DFT (r2SCAN) run on tetragonal Mg₂Si (P4/nmm, No. 129) finished: ΔH_f = -0.08 eV per atom; vs expt.: Mg2Si (Fm-3m): formation enthalpy -67 kJ/mol
optB86b-vdW run on rhombohedral Ge₂Si₃C₂ (R3m, No. 160) (remark: doubtful: it includes the strain energy of another functional's geometry) finished: ΔH_f = 0.41 eV per atom
DFT-PBEsol run on orthorhombic TaNbSi (Fmmm, No. 69) finished: ΔH_f = -0.62 eV per atom
PET-OMat-S (machine-learned potential) run on monoclinic SrCa₅S₂Se₄ (C2/m, No. 12) finished: ΔH_f = -2.06 eV per atom
DFT (r2SCAN) run on cubic NbNiSn (F-43m, No. 216) finished: ΔH_f = -0.19 eV per atom
r2SCAN+D3(BJ) run on rhombohedral Ba₂SrLu₄O₉ (R3, No. 146) finished: ΔH_f = -3.56 eV per atom
SCAN run on trigonal ZrTiNbN₃ (P312, No. 149) finished: ΔH_f = -1.45 eV per atom
hybrid DFT (HSE06) run on tetragonal Ni₂PdIn (P4/mmm, No. 123) (remark: doubtful: it relaxed to a cell whose proportions differ from the given one's by over 8%) finished: ΔH_f = -0.35 eV per atom
optB88-vdW run on rhombohedral ordered HgSe₀.₄Te₀.₆ (R3m, No. 160) finished: ΔH_f = -0.07 eV per atom
DFT (LDA) run on tetragonal MgZnGeSe₄ (I-4, No. 82) finished: ΔH_f = -0.61 eV per atom
DFT-PBEsol run on orthorhombic KAgO₂ (Pmmm, No. 47) finished: ΔH_f = -0.72 eV per atom
hybrid DFT (HSE06) run on cubic YPt₂Sn (Fm-3m, No. 225) finished: ΔH_f = -1.04 eV per atom
r2SCAN+SOC run on hexagonal ordered PbSe₀.₅Te₀.₅ (P-6m2, No. 187) finished: ΔH_f = -0.37 eV per atom
MACE-MPA-0+D3(BJ) (machine-learned potential) run on tetragonal SnO₂ (I-4, No. 82) finished: ΔH_f = -1.48 eV per atom; vs expt.: SnO2 (P42/mnm): formation enthalpy -577.6 kJ/mol (298 K)
DFT-PBEsol run on orthorhombic MnIrRhSn (Pmmm, No. 47) (remark: not the ground state) finished: ΔH_f = -0.21 eV per atom
DFT-PBEsol run on monoclinic CdPb₃Sn₂S₆ (Pm, No. 6) finished: ΔH_f = -0.52 eV per atom